Calculated properties

formula  symmetry  system  measured  functional  remark  mean atomic volume [Å³/atom]
hexagonal CuMn$_{4}$C$_{2}$As  No. 187  -  -  DFT (r2SCAN)  -  11.2
orthorhombic AlW$_{5}$Ti$_{6}$  No. 71  ε_[100] = -3%, uniaxial  -  PET-OMat-S (machine-learned potential)  -  16.0
tetragonal Ru$_{3}$NbTa$_{2}$  No. 123  under 10 GPa  -  DFT (r2SCAN)  -  15.3
TaPt6Pb  Amm2  -  -  PET-MAD-S 1.6 (machine-learned potential)  -  16.6
monoclinic Ga$_{3}$S$_{4}$  No. 12  -  -  DFT-PBEsol  -  18.2
tetragonal CdSrCs$_{2}$Sb$_{2}$  No. 115  -  -  DFT (r2SCAN)  -  41.9
post-perovskite magnesium metagermanate  -  biaxial ε$_{∥}$ = -1%, (001) plane  unstrained MgGeO3 (C2/c): volume 10.88 Å³/atom (293 K, diffraction)  PET-OMAD-S (machine-learned potential)  -  9.0
tetragonal Au$_{8}$Ni  No. 139  ε_[100] = +1%, uniaxial  -  DFT (r2SCAN)  -  16.8
Fe2CoNi5  Pmmm  +2.4% uniaxial strain along [001]  -  PET-OMat-S (machine-learned potential)  -  11.1
PdIr3GeSi3  R3  -  -  DFT-PBEsol  -  13.6
Sn5S2Se2Te  R3m  -  -  GAM  doubtful: it relaxed to a cell whose proportions differ from the given one's by over 8%  33.1
tetragonal SnPt$_{6}$Cr  No. 123  -  -  DFT (r2SCAN)  -  15.7
Zr4Si2CN  P-3m1  -  -  r2SCAN+D3(BJ)-ATM  -  15.7
Au4CuIn5  P3m1  -  -  DFT (r2SCAN)  -  22.7
trigonal ZnHg$_{5}$S$_{2}$Te$_{4}$  No. 156  ε_[1-100] = +2%, uniaxial  -  DFT (r2SCAN)  -  31.3
ZrCo6Ge4Si2  P-6m2  +2% biaxial strain in the (0001) plane  -  PET-OMat-S (machine-learned potential)  -  13.3
tetragonal Pt$_{3}$RuSr$_{2}$Si$_{4}$  No. 115  -  -  DFT-PBEsol  -  17.7
rhombohedral Al$_{4}$Pd$_{2}$Mn  No. 166  AFM, alternating (10-10) planes  -  DFT-PBEsol  -  14.8
In2GaBAs4  I-42m  -  -  DFT-PBEsol  -  22.5
orthorhombic ordered Ga$_{0.75}$Al$_{0.25}$P$_{0.75}$As$_{0.25}$  No. 25  -  -  DFT (r2SCAN)  -  20.9
hexagonal WTaN$_{2}$  No. 187  biaxial ε$_{∥}$ = -3.6%, (0001) plane  -  PET-OMat-S (machine-learned potential)  -  10.3
cubic W$_{3}$Ta$_{5}$  No. 229  -  -  r2SCAN+D3(BJ)+SOC  -  16.9
orthorhombic Co$_{6}$TiSi$_{5}$  No. 65  under 1.5 GPa  -  PET-OMat-S (machine-learned potential)  -  11.1
CoCrF6  R-3  -  -  DFT (r2SCAN)  -  11.5
Bi2SbGaS6  R3m  at 6 GPa  -  DFT (LDA)  -  20.3
InGaTe3  R3m  -  -  rev-vdW-DF2  -  28.7
Ni2Ge  P-62m  -  -  SCAN+rVV10  -  11.5
rhombohedral MoPbF$_{6}$  No. 166  -  -  SevenNet-0 (machine-learned potential)  -  14.6
rhombohedral diindium trisulfide (In$_{2}$S$_{3}$)  No. 167  ε_[0001] = +1.5%, uniaxial  unstrained In2S3 (R-3c): volume 21.83 Å³/atom (diffraction)  hybrid DFT (HSE06)  -  22.3
hexagonal AuMgBa  No. 189  -  -  DFT (r2SCAN)  -  29.5
Ga3B4N4P3  R3m  at 3 GPa  -  rev-vdW-DF2  -  11.1
orthorhombic AlPtCo$_{5}$W  No. 38  -  -  DFT-PBEsol  -  11.7